r2SCAN gives alpha-Al$_2$O$_3$ an elastic constant C33 of 509 GPa, an elastic constant C44 of 153 GPa and an elastic constant C66 of 171 GPa. Experimentally, it has a C33 of 498.1 GPa (sapphire, single crystal, 298 K, resonance), a C44 of 146 GPa (sapphire (corundum), 298 K) and a C66 of 167 GPa (trigonal, single crystal). r2SCANh gives Tl$_6$SeI$_4$ [P4/mnc] (at the r2SCAN+rVV10 geometry) a computed least direct gap of 2.13 eV. Experiment gives it a band gap of 1.86 eV (tetragonal, direct). r2SCAN predicts that CsCl-type CoAl has a spin moment of Co of 0.17 μB. PBE0 predicts that orthorhombic GeS [Pnma] (on the r2SCAN+rVV10 structure) has a computed band gap of 2.34 eV. As measured, it has a band gap of 1.8 eV (300 K). BLYP gives beta-FeB [Pnma] a lattice constant a of 5.543 Å, a lattice constant b of 2.959 Å and a lattice constant c of 4.027 Å. Experiment gives FeB (Pnma) a = 5.51, b = 2.95, c = 4.06 Å (powder, room-temperature XRD, on the paper's own axes). r2SCAN gives Ag$_2$WO$_4$ [Pnn2] a highest phonon at Γ with LO-TO splitting of 895 cm⁻¹. r2SCANh gives ThCr2Si2-type BaPd$_2$As$_2$ [I4/mmm] a lattice constant a of 4.497 Å and a lattice constant c of 10.381 Å. Experiment gives it a = 4.489, c = 10.322 Å (ThCr2Si2-type tetragonal, single crystal, 300 K, powder X-ray diffraction). revTPSS gives ZnCr$_2$Se$_4$ [Fd$\bar{3}$m] a lattice constant a of 10.498 Å. When it is measured, a = 10.51 Å (cubic spinel, single crystal, 300 K, single-crystal x-ray diffraction). r2SCAN+D3 predicts that γ-Ni has a spin moment of Ni of 0.80 μB. Experiment gives it an ordered moment of 0.6 μB (fcc, for Ni, 0 K, neutron diffraction). r2SCAN predicts that Ag3VO4 [C2/c] has a lattice constant a of 10.089 Å, a lattice constant b of 4.990 Å, a lattice constant c of 10.203 Å and a cell angle β of 115.63 degrees. In experiments on it, a = 10.176, b = 4.978, c = 10.214 Å (single crystal, 100 K, single-crystal X-ray diffraction, on the paper's own axes). rVV10 gives chalcopyrite CuGaTe2 [I-42d] a computed band gap of 0.00 eV. Experiment gives CuGaTe2 (I-42d) a band gap of 1.23 eV (chalcopyrite). HSE06 predicts that livingstonite (HgSb$_4$S$_8$) has a volume of 26.1 Å³ per atom. In the lab, it shows a volume of 24.23 Å³/atom (diffraction). HSE06+D3 predicts that α-SnSe [Pnma] has a lattice constant a of 11.242 Å, a lattice constant b of 4.092 Å and a lattice constant c of 4.384 Å. When it is measured, a = 4.19, b = 4.46, c = 11.57 Å (orthorhombic layered, on the paper's own axes). HSE06 predicts that hexagonal GaS (at the r2SCAN+rVV10 geometry) (remark: on the structure from r²SCAN+rVV10, of the electrons alone, at long wavelengths) has a refractive index of 2.39 and a birefringence of 0.330. When it is measured, the refractive index is 2.715 (at 633 nm). PBE+D3 predicts that CaI2 [P-3m1] has a lattice constant a of 4.434 Å and a lattice constant c of 6.924 Å. In experiments on it, a = 4.502 Å (CdI2 type). HSE06 gives Ca2Ge [Pnma] a volume of 28.2 Å³ per atom. In experiments on Ca2Ge (P63mc), the volume is 31.39 Å³/atom (diffraction). r2SCAN+rVV10, corrected for spin-orbit coupling gives TeCl4 [C2/c] a formation energy of -0.79 eV per atom. In the lab, TeCl4 (C2/c) shows a formation enthalpy of -326.4 kJ/mol, or -0.6766 eV/atom (298 K). AM05 predicts that CsDyCdSe$_3$ [Cmcm] has a volume of 31.5 Å³ per atom. Experimentally, it has a volume of 31.00 Å³/atom (153 K, diffraction). G₀W₀@PBE predicts that delta-Y2S3 [P21/m] (on the r2SCAN structure) has a computed least direct gap of 2.73 eV. When it is measured, the band gap is 2.58 eV (monoclinic). OFR2 predicts that CuSe$_3$Br [Pmna] has a lattice constant a of 14.281 Å, a lattice constant b of 4.665 Å and a lattice constant c of 7.504 Å. When it is measured, a = 14.363, b = 4.488, c = 7.696 Å (diffraction, on the paper's own axes). HSE06 gives cristobalite-like BPO$_4$ (r²SCAN-relaxed geometry) (remark: on the structure from r²SCAN, of the electrons alone, at long wavelengths) a refractive index of 1.58 and a birefringence of 0.00603. When it is measured, the refractive index is 1.597 (high-cristobalite type, at 589 nm, mean index) and the size of the birefringence is 0.0052 (at 1014 nm). vdW-DF-cx gives stannite Cu$_2$CoSnS$_4$ a lattice constant a of 5.352 Å and a lattice constant c of 10.557 Å. In the lab, Cu2CoSnS4 (I-42m) shows a = 5.402 Å (tetragonal). r2SCANh predicts that pyrite FeS2 [Pa-3] has a magnetic moment of 0.00 μB per atom. PBEsol gives orthorhombic SiSe$_2$ a formation energy of -0.40 eV per atom. Measurements on it find a formation enthalpy of -180 kJ/mol (298 K, thermochemical tables).